First-principles data

| Crystal | Symmetry | System | Theory | Remark | Result | experimental value |
|---|---|---|---|---|---|---|
| PbMg4Te2Se3 | Cm | - | PBEsol | - | arithmetic mean of the Voigt and Reuss shear moduli 7.89 GPa; Young's modulus E in the Hill approximation 21.88 GPa; ν_VRH 0.387; v_L (polycrystal) 3.145 km s⁻¹; transverse sound velocity v_t of the polycrystalline aggregate 1.350 km s⁻¹ | - |
| CdO | F-43m | - | PBEsol | - | incompressibility 105 GPa | CdO (halite, Fm-3m): bulk modulus = 148 GPa (static compression) |
| AcAgOS | P4/nmm | - | PBEsol | - | atomic volume 19 A^3/atom | - |
| InAl3Sb2As2 | Cm | - | r2SCAN | - | conduction-band effective mass 0.11 m_e | - |
| wurtzite MgSe | P63mc | -4.5% biaxial strain in the (10-10) plane | r2SCAN | - | wavenumber of the lowest-lying optical phonon at the Brillouin zone centre (negative if imaginary) 55.40 cm^-1 | - |
| CuS | P63mc | (0001) plane strained biaxially by +2.4%, remaining dimensions unchanged | HSE06 | - | electronic DOS in a window of about ±0.4 eV centered on the Fermi energy 0.685 states/eV per atom; ΔE vs. the undeformed cell 10.82 meV/atom; mean in-plane normal stress in the tension-positive convention 3.789 GPa | - |
| AsFCl2 | Cm | 1.5 GPa | HSE06+D3(BJ) | - | calculated minimum direct band gap 4.951 eV | - |
| NaYS2 | R3m | - | PBEsol | - | atomic volume 23 A^3/atom | NaYS2 (R-3m): volume = 22.49 Å³/atom (302 K, diffraction) |
| ScZr5 | P-62m | - | PBEsol | - | enthalpy of formation 0.0 eV per atom | - |
| SrLaCo | Cmcm | - | HSEsol | without LO-TO splitting | maximum zone-center phonon frequency (no LO-TO splitting) 178 cm^-1 | - |
| CaZnAsF | P4/nmm | - | PBEsol | - | single-crystal elastic constant C33 91.52 GPa; single-crystal elastic constant C44 29.54 GPa; v_L (polycrystal) 4.740 km s⁻¹ | - |
| LiAgAl2Se3Te | P1 | - | HSE06 | - | calculated bandgap energy 2.9 eV | - |
| AuAg | R-3m | - | r2SCAN | - | lattice parameter along the a axis 2.916 Å; unit cell dimension c 14.16 Å; ρ 14.56 g/cm^3; average distance from each atom to its closest neighbor 2.900 Å | - |
| Ga4PAsSb2 | Pmm2 | - | SevenNet-l3i5 (machine-learned potential) | - | arithmetic mean of the Voigt and Reuss shear moduli 25.99 GPa; Young's modulus E in the Hill approximation 66.86 GPa; ν_VRH 0.286; empirically predicted hardness H_V 3.925 GPa; v_L (polycrystal) 4.117 km s⁻¹; transverse sound velocity v_t of the polycrystalline aggregate 2.253 km s⁻¹ | - |
| zinc-blende CuBr | - | 1.5 GPa | PBEsol | - | arithmetic mean of the Voigt and Reuss shear moduli 11.76 GPa; Young's modulus E in the Hill approximation 33.21 GPa; single-crystal elastic constant C11 71.11 GPa; single-crystal elastic constant C12 58.44 GPa; single-crystal elastic constant C44 17.78 GPa | CuBr (F-43m) at ambient pressure: C11 = 43.5 GPa, C12 = 34.9 GPa, C44 = 14.7 GPa |
| InGa3P3Sb | Pm | +4.5% shear strain between [010] and [100] | HSE06 | - | average distance from each atom to its closest neighbor 2.426 Å; shortest Ga–neighbor distance in the first coordination shell 2.355 Å; largest Ga–ligand distance in the first coordination shell 2.590 Å | - |
| MnRhPtSn | F-43m | - | PET-OMat-S (machine-learned potential) | doubtful: the cell is unstable against strain in DFT | single-crystal elastic constant C11 76.65 GPa; single-crystal elastic constant C12 194.2 GPa; single-crystal elastic constant C44 73.60 GPa | - |
| Ti3GeO8 | Pmmm | - | evGW@r²SCAN | - | calculated minimum direct band gap 3.759 eV | - |
| Cs2NaGaH6 | Fm-3m | - | MS-PBEl | - | atomic volume 17 A^3/atom | - |
| ordered Zr0.25Hf0.75N | I4/mmm | - | r²SCAN+SOC | - | electronic DOS in a window of about ±0.2 eV centered on the Fermi energy 0.294 states/eV per atom | - |
| LuGaAl2S6 | R3m | - | r2SCAN | - | directionally averaged hole effective mass (harmonic mean) 0.703 m_e | - |
| Sc4BSe3 | Cmmm | - | PBEsol | - | Debye temperature from elastic constants 448.0 K | - |
| Y3Zn2Ga | P-3m1 | - | PET-OMat-S (machine-learned potential) | - | single-crystal elastic constant C44 30.49 GPa; ν_VRH 0.253; v_L (polycrystal) 4.327 km s⁻¹; transverse sound velocity v_t of the polycrystalline aggregate 2.490 km s⁻¹; Debye temperature from elastic constants 289.9 K | - |
| FeCuN | P4/nmm | - | HSE06 | - | electronic DOS in a window of about ±0.2 eV centered on the Fermi energy 0.286 states/eV per atom; spin polarization around the Fermi energy -28.48 %; maximum local spin moment 3.739 Bohr magnetons | - |